With r2SCAN+U+rVV10, we obtain for KMoCl6 [C2] a magnetization M of 0.00 μB per atom.

Calculations on Ag2SeO4 [Fddd] with G0W0 from r2SCAN yield a minimum direct G0W0 band gap (r2SCAN starting point) of 2.77 eV and a ΔE_g (direct minus fundamental, G0W0 from r²SCAN) of 0.23 eV.

Calculations on MnVO3 [Pna21] with r²SCAN (remark: the magnetic order is undecided) yield a maximum local moment m_max of 3.83 μB, a spontaneous magnetization of 1.29 T, a Fermi-level spin polarization magnitude of 100 % and a magnetic energy difference ΔE = E_other − E_FM (lowest-energy other order) of 0.0 meV per magnetic atom.

Calculations on AcPdBi [F-43m] with r2SCAN+rVV10 yield a ρ of 10.17 g/cc, an energy relative to the most stable decomposition products of -44 meV/atom and a cohesive energy E_c of 4.64 eV/atom.

Calculations on LuY2Mg3Cu3 [Amm2] with r²SCAN yield a calculated electronic band gap of 0.00 eV.

With r2SCAN+D4, we obtain for Ac2SeS2 [Pnma] (gap: HSE06, wavelength: 589, thickness: 500) a calculated E_P at the smallest direct gap of 0.00 eV.

Calculations on cadmium arsenate [P-1] with r²SCAN yield a cell volume per atom of 14.2 Å^3/atom. In experiments on Cd3(AsO4)2 (P21/c), the volume is 13.91 Å³/atom (diffraction).

Calculations on SrLuCuFeO5 [P4mm] with r2SCAN+U yield a ρ of 6.96 g/cc.

With r2SCAN+U, we obtain for CsIn2CrCl6 [Cm] a maximum local moment m_max of 2.86 μB, a spontaneous magnetization of 0.00 T and a magnetic energy difference ΔE = E_other − E_FM (lowest-energy other order) of -16 meV per magnetic atom.

Calculations on C14 YMg2 with r²SCAN yield a magnetization M of 0.00 μB per atom.

Calculations on KNa2As [Fm-3m] with r²SCAN yield a cell volume per atom of 24.6 Å^3/atom.

Calculations on KNO [C2/m] with DD-r2SCANH yield a calculated electronic band gap of 7.21 eV.

Calculations on HoYO2Br2 [P4/n] with r2SCAN+rVV10 yield an E_form of -3.27 eV/atom.

With r2SCAN+rVV10, we obtain for BeMnPN3 [Cc] a maximum local moment m_max of 3.87 μB, a spontaneous magnetization of 0.00 T and a magnetic energy difference ΔE = E_other − E_FM (lowest-energy other order) of -173.2 meV per magnetic atom.

Calculations on Mg2MnH7 [Imm2] with HSE06 yield a calculated direct gap E_g^dir of 3.76 eV.

Calculations on K2NiVF6 [Fm-3m] with r²SCAN yield an E_form of -2.86 eV/atom.

With r2SCAN+rVV10, we obtain for CsBe3SeI5 [P2_1] a cell volume per atom of 32.3 Å^3/atom.

Calculations on alpha-bismuth monoiodide [C2/m] with HSE06+D3 yield a cell volume per atom of 37.5 Å^3/atom. When it is measured, the volume is 39.31 Å³/atom (diffraction).

Calculations on NiCrF6 [R-3] with r2SCAN+U fit to orders, mean field yield a mean-field estimate of the Curie point from J_ij fitted to spin-configuration energies of 55 K.

With r2SCAN+U, we obtain for MnV2F6 [P42/mnm] an E_form of -2.98 eV/atom.

With HSEsol, we obtain for CdBePN3 [Cc] a calculated electronic band gap of 3.55 eV.

Calculations on HfOsGa2 [Cmcm] with r²SCAN yield a ρ of 12.86 g/cc, an energy relative to the most stable decomposition products of 153 meV/atom, a cohesive energy E_c of 5.39 eV/atom and a Fermi-level density of states of 0.64 per eV per atom.

With r²SCAN, we obtain for Ni5SnSi3P [Cmc2_1] a cell volume per atom of 13.0 Å^3/atom.

With r²SCAN, we obtain for Ca2BC2N2(CN) [R3m] a cell volume per atom of 16.6 Å^3/atom.

With r²SCAN, we obtain for Na4Mn2O5 [Fddd] a ρ of 3.61 g/cc, an energy relative to the most stable decomposition products of -29 meV/atom and a cohesive energy E_c of 4.18 eV/atom.

With GGA-PBE, we obtain for Na3VO4 [P-43n] a magnetization M of 0.00 μB per atom.

With r²SCAN, we obtain for KB2PO6 [Fdd2] a magnetization M of 0.00 μB per atom.

Calculations on Mo3CS3 [P6_3/m] with GGA-PBE yield a calculated electronic band gap of 0.00 eV.

Calculations on Na2MnSnS4 [I-4] with HSE06 yield a calculated direct gap E_g^dir of 2.92 eV. When NaSn0.5Mn0.5S2 (alloy, trigonal, R-3m) is measured, the band gap is 0.7 eV.

Calculations on HfTa2V6 [P-3m1] with GGA-PBE yield an elastic shear modulus of 24 GPa and an elastic modulus of 69 GPa.

Calculations on cubic silver tungstate with r2SCAN+U yield a cell volume per atom of 14.6 Å^3/atom.

Calculations on Li2CuF6 [P4_2/mnm] with r²SCAN yield a ρ of 3.47 g/cc, an energy relative to the most stable decomposition products of 26 meV/atom and a cohesive energy E_c of 3.52 eV/atom.